First-principles data

We ran r2SCAN+rVV10 on MnMoAs (P-43m) and found that its volume per atom is 15 Å³ per atom.
When Fe3V (Pm-3n) is calculated with LAK (remark: doubtful), the volume per atom is 13 Å³ per atom.
When Cu2SrSiTe4 (I222) is calculated with SOGGA, the volume per atom is 27 Å³ per atom.
When IrGe2 (Fm-3m) is calculated with BLYP, the volume per atom is 19 Å³ per atom.
We ran DFT-PBEsol on AgNiBa4O8 (Cmmm) and found that its volume per atom is 15 Å³ per atom.
We ran DFT-r2SCAN on ordered Ta0.5Nb0.5Pd2 (Cmmm) and found that its volume per atom is 16 Å³ per atom.
We ran r2SCAN+SOC on CaLaGeSn (Amm2) and found that its volume per atom is 29 Å³ per atom.
When Cs2ZrClBr5 (I4mm) is calculated with vdW-DF-cx, the volume per atom is 34 Å³ per atom.
When Ta2WMoN4 (P3m1) (at 4 GPa) is calculated with r2SCAN-L, the volume per atom is 10 Å³ per atom.
When Hg2AuAg3O8 (P-1) (-2% axial strain in the [100] direction) is calculated with DFT-HSE06, the volume per atom is 13 Å³ per atom.
When Sn5CuSb4 (I4/mmm) is calculated with DFT-PBEsol, the volume per atom is 26 Å³ per atom.
When Ru2PtNiBa2Ge4 (P-4m2) (+1.5% biaxial strain parallel to (001)) is calculated with DFT-PBEsol, the volume per atom is 20 Å³ per atom.
We ran DFT-HSE06 on GaIn6P7 (R3) and found that its volume per atom is 25 Å³ per atom.
When ordered ZrAs0.25P0.75 (Pm-3m) is calculated with DFT-PBEsol, the volume per atom is 18 Å³ per atom.
We ran DFT-PBEsol on AlCuTi2 (Pmmm) (+1.5% biaxial strain parallel to (001)) and found that its volume per atom is 15 Å³ per atom.
When Zn5ZrSc4 (P4/mmm) is calculated with BEEF-vdW, the volume per atom is 19 Å³ per atom.
When zircon scandium orthovanadate is calculated with PET-MAD-S 1.6+D3(BJ) (machine-learned potential), the volume per atom is 12 Å³ per atom. When it is measured, the volume is 11.79 Å³/atom (296 K, diffraction).
We ran MS-PBEl on ordered LaPd2Ga0.5Al1.5 (P-4m2) and found that its volume per atom is 20 Å³ per atom.
When CrZr2N (P63/mmc) is calculated with DFT-PBEsol (remark: not the ground state), the volume per atom is 15 Å³ per atom.
We ran PET-OMat-S (machine-learned potential) on CaAuP (I-4m2) and found that its volume per atom is 22 Å³ per atom. Measurements on CaAuP (P63/mmc) find a volume of 20.47 Å³/atom (diffraction).
We ran HSE03 on Nb3MoC4 (R-3m) and found that its volume per atom is 11 Å³ per atom.
When Nb3ScC2P2 (P3m1) is calculated with HSE12s+SOC, the volume per atom is 14 Å³ per atom.
We ran rev-vdW-DF2 on HgBrI (Cmc21) (at 4 GPa) and found that its volume per atom is 29 Å³ per atom.
When Ba5Bi4 (Cmce) is calculated with DFT-PBEsol, the volume per atom is 42 Å³ per atom.